C22H42 (P-1): calculated and measured properties

Volume: calculated: r²SCAN+rVV10 7.42 Å³/atom | lab: 7.97 Å³/atom (173 K, diffraction)